DFT results

vdW-DF2 gives HgMoF$_6$ (P6$_3$/mmc) a total-energy difference E − E_R$\bar{3}$ of 1.36 meV per atom.
r²SCAN predicts that TiFeN (P4/nmm) (spins parallel) has a D(E) averaged from about 0.4 eV below to about 0.4 eV above E$_F$ of 0.443 states/eV per atom, a spin polarization around the Fermi energy of -22.65 % and a max. atomic spin moment m$_s$ of 2.655 μ_B.
PBEsol gives BeMg$_3$S$_2$Te$_2$ (R3m) a static k value of 8.0.
OFR2 gives NbW$_7$ (P4/mmm) (at 16 GPa) a mean atomic volume of 15.2 Å^3/atom.
PBEsol+DMFT gives TaTi (P4/nmm) a largest local d moment surviving at long times in the paramagnet of 0.313 μ_B, a highest instantaneous on-site magnetic moment of the d electrons of 1.662 μ_B and a mass enhancement m*/m of 1.173.
SevenNet-0 (machine-learned potential) predicts that Pd2Cu3Ni2 (R3m) has a formation energy of 0.01 eV atom⁻¹.
In the lab, K2Li4UO6 (P-3m1) shows a volume of 13.64 Å³/atom (diffraction). PBEsol+U+D3(BJ) gives K2Li4UO6 (P-3m1) a mean atomic volume of 12.9 Å^3/atom.
HSE06 gives Rh7Al (Fm-3m) (-2.25% biaxial strain in the (001) plane) a calculated electronic band gap of 0.00 eV.